Simulation summary

| Compound | Space group | Case | observed | Functional | Remark | Result |
|---|---|---|---|---|---|---|
| Pb3ZrSn2O9 (lead zirconium tin oxide) | P4mm, no. 99 | using the Pb3ZrTi2O9 cell parameters | - | DFT (PBEsol) | - | hole mass (harmonic mean over directions) 0.683 m_e |
| Li2Cu2WS4 (lithium copper tungsten sulfide) | I-42m, no. 121 | - | - | DFT (PBEsol) | - | density of states within about 0.2 eV of the Fermi level 0.801 states/eV per atom |
| ZrReS4 (zirconium rhenium sulfide) | P-6m2, no. 187 | - | - | PBE+D3(BJ) | - | density 5.830 g/cm³; mean distance to the nearest neighbour 2.474 Å; lattice constant a 3.373 Å; lattice constant c 11.73 Å; mean distance from the Re site to its 6 nearest neighbours 2.415 Å |
| HfCoNiSi2 (hafnium cobalt nickel silicide) | I-4m2, no. 119 | under biaxial strain of +1.5% in the (100) plane, other dimensions fixed | - | DFT (LDA) | - | density of states within about 0.2 eV of the Fermi level 0.781 states/eV per atom; largest spin moment on one atom 0.000 μB |
| Mo-Al compound MoAl2 | P4/mmm, no. 123 | -1.5% isotropic strain within the (001) plane | - | EAM (force field) | - | lowest optical phonon at the zone centre (negative if imaginary) -59.61 cm⁻¹ |
| Ni-Cu compound NiCu | Pmmn, no. 59 | +1.5% isotropic strain within the (001) plane | - | MACE-MPA-0 (machine-learned potential) | - | energy relative to the unstrained cell 4.106 meV/atom; mean in-plane stress, positive in tension 3.771 GPa |
| Hf-Ag-Ga compound HfAgGa2 | P4/mmm, no. 123 | - | - | DFT (PBE) | - | volume 17.6 Å³ per atom |
| MnRuO3 | R3c | -1% biaxial strain in the (0001) plane | - | DFT (PBE) | - | lattice constant a 4.957 Å; lattice constant c 14.46 Å; density 6.605 g/cm³; mean distance to the nearest neighbour 1.954 Å; shortest distance from O to its first shell of neighbours 1.933 Å; longest distance from O to its first shell of neighbours 2.110 Å |
| TaMoPt4Si6 (tantalum molybdenum platinum silicide) | Pm, no. 6 | - | - | MACE-MPA-0 (machine-learned potential) | - | volume 15.1 Å³ per atom |
| tetragonal SrSnO3 | I4/mcm | +3% biaxial strain in the (100) plane, other dimensions held | - | DFT (r2SCAN) | doubtful | hole mass (harmonic mean over directions) 1.597 m_e |
| AuAg8In2Sb (gold silver indium antimonide) | Amm2, no. 38 | - | - | MACE-MPA-0 (machine-learned potential) | without LO-TO splitting | top optical phonon 132 cm⁻¹ |
| Pb3LaTa3O12 | R3m | +2% uniaxial strain along [0001] | - | DFT (PBE) | - | calculated band gap 3.14 eV |
| Pb4S3Se | R-3m | -3% biaxial strain in the (0001) plane | - | optB88-vdW | - | energy relative to the unstrained cell 13.07 meV/atom; mean in-plane stress, positive in tension -2.530 GPa |
| kappa-Co3AlC | Pm-3m, no. 221 | - | - | DFT (r2SCAN) | - | volume 10.0 Å³ per atom |
| hexagonal Fe2P | - | - | band gap = 0 eV (metallic, no gap) | WC | - | calculated band gap 0.00 eV |
| CuTaO3 (copper tantalum oxide) | Cmcm, no. 63 | - | CuTaO3 (R-3c): band gap = 2.23 eV (powder, diffuse reflectance) | hybrid DFT (HSE06) | - | calculated band gap 2.61 eV |
| Pt | Fm-3m | - | shear modulus = 61 GPa (fcc), Young's modulus = 171 GPa (face-centered cubic), C11 = 347 GPa (cubic, single crystal, 298 K), C12 = 250.7 GPa (fcc, 298 K) | DFT (LDA) | - | density of states within about 0.2 eV of the Fermi level 1.761 states/eV per atom; mean Fermi velocity 4.400 10⁵ m/s; shear modulus (Hill average) 70.13 GPa; Young's modulus (Hill average) 195.6 GPa; elastic constant C11 364.3 GPa; elastic constant C12 281.9 GPa |
| SnGe3 (tin germanide) | P-4m2, no. 115 | +2% isotropic strain within the (110) plane | - | DFT (r2SCAN) | - | density of states within about 0.2 eV of the Fermi level 0.036 states/eV per atom; energy relative to the unstrained cell 6.852 meV/atom; mean in-plane stress, positive in tension 2.101 GPa |
| HgF (mercury fluoride) | P6_3mc, no. 186 | - | - | r2SCAN+D3(BJ) | - | calculated band gap 0.00 eV |
| Mn2AuAl | P4/mmm | - | - | MACE-MPA-0 (machine-learned potential) | - | highest zone-centre vibration of the computed cell 244.7 cm⁻¹ |
| MgSnO2 | P4/nmm | - | - | DFT (r2SCAN) | - | volume 14.9 Å³ per atom |
| Ta-Mo compound Ta3Mo | P4/mmm, no. 123 | -0.75% isotropic strain within the (001) plane | - | DFT (PBEsol) | - | density of states within about 0.2 eV of the Fermi level 1.080 states/eV per atom |
| SnO (tin oxide) | Pmn2_1, no. 31 | ε_[001] = +1%, uniaxial | unstrained SnO (P4/nmm): band gap = 0.7 eV (indirect, optical absorption) | PBEsol+D3(BJ) | doubtful: it relaxed to a cell whose proportions differ from the given one's by over 8% | calculated band gap 0.91 eV |
| VNbCN | P3m1 | -3% biaxial strain in the (0001) plane | - | DFT (LDA) | - | density of states within about 0.2 eV of the Fermi level 0.443 states/eV per atom; mean Fermi velocity 3.737 10⁵ m/s |
| Ba2SnPbO6 (barium tin lead oxide) | Fm-3m, no. 225 | under biaxial strain of +2% in the (001) plane, other dimensions fixed | - | DFT (PBE) | - | energy relative to the unstrained cell 9.424 meV/atom; mean in-plane stress, positive in tension 4.957 GPa |
| ZnGeN2 | Ima2, no. 46 | - | - | PET-MAD-S 1.6 (machine-learned potential) | - | energy of formation 0.09 eV per atom |
| Mn-Fe-Pt-Ni compound MnFePtNi5 | Immm, no. 71 | - | - | DFT (PBE) | - | calculated band gap 0.00 eV |
| Cs2Pb2Cl3Br3 | Pmmm, no. 47 | ε_[010] = +2.4%, uniaxial | unstrained CsPbBr1.5Cl1.5 (alloy, Pnma): band gap = 2.72 eV | HSE06@PBE | - | calculated band gap 2.06 eV |
| KNaH2S2 | Pm, no. 6 | - | - | MACE-MPA-0+D3(BJ) (machine-learned potential) | doubtful: it relaxed to a cell whose proportions differ from the given one's by over 8%; without LO-TO splitting | top optical phonon 2660 cm⁻¹ |
| Pr-Sc-Ag-Zn compound PrScAgZn | P4mm, no. 99 | - | - | DFT (PBEsol) | - | energy of formation -0.25 eV per atom |
| In2ScAlO6 | P4/mmm | - | - | DFT (PBE) | - | density 5.555 g/cm³; mean distance to the nearest neighbour 2.052 Å; lattice constant a 3.924 Å; lattice constant c 7.716 Å; mean distance from the In site to its 12 nearest neighbours 2.761 Å |
| Rb2AuMnCl6 (rubidium gold manganese chloride) | P-3m1, no. 164 | - | - | DFT (r2SCAN) | - | net moment 0.40 μB per atom |